[DFT-LDA] In₂Al₃ (space group P-1, #2) (remark: doubtful): density of states N(E) averaged over approximately E_F ± 0.4 eV = 0.411 states/eV per atom
[DFT (PBEsol)] NiAs-type PtSn (space group P6₃/mmc, #194), (10-10) surface, 3.6 Å film: WF = 4.51 eV
[DFT (PBE)] magnesium germanium nitride (space group R3m, #160) (remark: doubtful: it includes the strain energy of another functional's geometry): ΔH_f = -0.33 eV/atom
[RPBE] ScInTa₂O₈ (space group P2, #3) (remark: doubtful: it includes the strain energy of another functional's geometry): formation energy referenced to the P2/c phases of InTaO₄ and ScTaO₄ = 4.507 meV/atom
[PET-OMAD-S (machine-learned potential)] lutetium monotelluride (space group P6₃/mmc, #194), (10-10) surface, 10.4 Å film: surface formation energy = 0.52 J/m²
[r2SCAN meta-GGA] boron phosphide, 2D form: ionization potential = 5.25 eV
[DFT (PBEsol)] Na₃LiS₄ (space group P-6m2, #187): ΔH_f = -0.87 eV/atom
[DFT (PBE)] WMo₃Te₈ (space group P-6m2, #187), V_Te× (site 4 of 4), 36-atom cell: total magnetization of the cell = 1.981 μB, highest spin moment of any atom = 0.612 μB
[DFT (PBEsol)] Ce2BiO2 (space group I4/mmm), (101) surface, 3.8 Å film: surface formation energy = 0.91 J/m²
[RPBE] LaBiFe2O6 (space group R3), Co substituting for Fe (site 1 of 2), 1 in 6: calculated widest gap in the density of states around E_F = 0.253 eV, calculated energy separation between the highest filled and lowest empty states = 0.018 eV [experiment: undoped LaBiFe2O6 (orthorhombic perovskite, Pnma): band gap = 2.17 eV (ceramic, UV-Vis-NIR diffuse reflectance)]
[DFT (PBE)] WTiO₄ (space group I-4m2, #119), (100) surface, 7.9 Å film (remark: doubtful): density of states N(E) averaged over approximately E_F ± 0.2 eV = 0.149 states/eV per atom
[DFT (PBEsol)] ScInGa₂O₆ (space group P-3m1, #164) (remark: without LO-TO splitting): maximum zone-center phonon frequency (no LO-TO splitting) = 668 cm^-1